DFT results

[DFT (r2SCAN)] Sc2Se3 (R-3m): atomic volume = 25.0 A^3/atom
[DFT (r2SCAN)] Ti2N2F (I4/mmm): atomic volume = 10.5 A^3/atom
[DFT (r2SCAN)] LiCr2Te4 (Fd-3m): atomic volume = 26.6 A^3/atom
[DFT (r2SCAN)] Al₂Ca₅P₆ (Pbam): atomic volume = 22.0 A^3/atom
[DFT (r2SCAN)] Ir₄ThBaGe₄ (P4/mmm): atomic volume = 19.6 A^3/atom
[DFT (r2SCAN)] manganese tetraboride (MnB₄) (P4₂/nmc): atomic volume = 7.1 A^3/atom [lab value: MnB4 (C2/m): volume 7.33 Å³/atom (diffraction)]
[hybrid DFT (HSE06)] maricite-type VMgAgO₄: atomic volume = 12.1 A^3/atom
[DFT (r2SCAN)] Sn₂Ru₂Fe₂TaY (P-4m2): atomic volume = 16.7 A^3/atom
[r2SCAN+rVV10] CdTe₂ (Pnnm): atomic volume = 31.7 A^3/atom
[optB86b-vdW] tetrafluorogermane (GeF₄) (I4/mmm): atomic volume = 12.0 A^3/atom [lab value: GeF4 (I-43m): volume 16.50 Å³/atom (diffraction)]
[DFT (r2SCAN)] PmPd7As2 (Fm-3m): atomic volume = 16.7 A^3/atom
[DFT (r2SCAN)] Al₆Ga₃Co₂Sr (P6/mmm): atomic volume = 17.3 A^3/atom
[DFT (r2SCAN)] MoHg₃O₆ (R-3): atomic volume = 14.2 A^3/atom
[DFT (r2SCAN)] Cu₄Pd₅Sm (Cmmm): atomic volume = 14.7 A^3/atom
[DFT (r2SCAN)] Sn₂CuBiSe₄ (R3m): atomic volume = 26.0 A^3/atom
[rev-vdW-DF2] NbTiS₄ (C2/m): atomic volume = 18.9 A^3/atom
[HSE06+D3] Sb₂Se₂S (Pnma): atomic volume = 24.9 A^3/atom
[DFT (r2SCAN)] Cu₃Sc₇Ge₄W₁₂S₄₂ (P1): atomic volume = 20.2 A^3/atom
[r2SCAN+rVV10] InGaS2 (P63mc): atomic volume = 23.9 A^3/atom
[r2SCAN+U] Tl2V3O7 (P31c): atomic volume = 16.2 A^3/atom
[DFT (r2SCAN)] KSnS2 (R-3m): atomic volume = 25.5 A^3/atom [lab value: volume 24.89 Å³/atom (diffraction)]
[revTPSS] Ru₂LaB₂ (Fddd): atomic volume = 14.9 A^3/atom
[DFT (r2SCAN)] SnTi₂PbO₆ (R3m): atomic volume = 12.6 A^3/atom
[DFT (r2SCAN)] BiCuPdMg (F-43m): atomic volume = 18.1 A^3/atom